GGA-PBEsol run on Zn2SSe (R3m), (11-20) surface, 7.8 Å film finished: IP = 5.9 eV
GGA-PBE run on Sc4YN5 (C2/m), (100) surface, 14.1 Å film finished: IP = 3.8 eV
r²SCAN run on Zn2SeTe (R3m), (11-20) surface, 4.1 Å film finished: IP = 5.8 eV
DFT-LDA run on epsilon-GaTe (P6̄m2), ultrathin sheet, layer count 1 finished: IP = 5.5 eV [experimental value: GaTe (C2/m): ionisation energy 4.95 eV]
PBE0@PBE run on KAgSiO₃(001) surface (C2/c), 10.0 Å thick film finished: IP = 5.4 eV
GGA-PBEsol run on WSeTe, sheet finished: IP = 4.9 eV
DFT-LDA run on rocksalt PbS(001) surface, 8.8 Å thick film finished: IP = 4.6 eV [experimental value: PbS (Fm-3m): ionisation energy 5 eV (photoemission threshold)]
rev-vdW-DF2 run on BP (P6̄m2), ultrathin sheet, 4-layer stack (remark: doubtful) finished: IP = 5.3 eV
GGA-PBEsol run on Ge2Sb2Te5 (Cm), (010) surface, 12.0 Å film finished: IP = 4.5 eV
GGA-PBEsol run on CdPdO₂(110) surface (Pmna), 7.0 Å thick film finished: IP = 5.2 eV
WC run on TiO₂(001) surface (Pnma), 4.5 Å thick film finished: IP = 6.2 eV [experimental value: TiO2 (P42/mnm): ionisation energy 7.36 eV (single crystal, (001) face, photoelectron spectroscopy)]
HSE run on Be₃ZnS₂Se₂(112̄0) surface (R3m), 9.0 Å thick film finished: IP = 6.4 eV